Computed values

1. L12 YPt$_3$: r²SCAN formation energy -1.1 eV/atom [measured: formation enthalpy -347.6 kJ/mol (direct synthesis calorimetry)]
2. monoclinic Ca$_2$TmSbO$_6$ (P2$_1$/c, #14): HSE formation energy -2.8 eV/atom
3. trigonal In$_2$MoO$_6$ (P321, #150): r2SCAN+rVV10 formation energy -2.0 eV/atom
4. tetragonal Zn$_2$SiO$_4$ (I$\bar{4}$2d, #122): HSE formation energy -2.2 eV/atom [measured: Zn2SiO4 (R-3): formation enthalpy -1636.7 kJ/mol (298 K)]
5. monoclinic Tb$_5$S$_7$ (C2/m, #12): r2SCAN+rVV10 formation energy -2.4 eV/atom
6. monoclinic Sm$_2$AlGe$_6$ (C2/m, #12): r²SCAN formation energy -0.5 eV/atom
7. monoclinic CaWN$_3$ (C2/m, #12): r²SCAN formation energy -0.8 eV/atom
8. Cd2Si2As3P (C2): HSE formation energy -0.2 eV/atom
9. tetragonal CsSrP (P4/nmm, #129): r²SCAN formation energy -0.9 eV/atom
10. K3Pt4Cd4 (I-43m): r²SCAN formation energy -0.1 eV/atom
11. fergusonite GdTaO$_4$ (C2/c, #15): r²SCAN formation energy -3.5 eV/atom
12. cubic Ni$_7$Ga (Fm$\bar{3}$m, #225): r²SCAN formation energy -0.1 eV/atom
13. SrIn2Bi2 (P63/mmc): r2SCAN+rVV10 formation energy -0.5 eV/atom
14. hexagonal ReRu$_3$ (P6$_3$/mmc, #194): r²SCAN formation energy -0.1 eV/atom
15. orthorhombic Cd$_2$SnO$_4$ (Pbam, #55): HSE formation energy -1.3 eV/atom
16. rhombohedral V$_3$MoO$_6$ (R3, #146): r²SCAN formation energy -2.4 eV/atom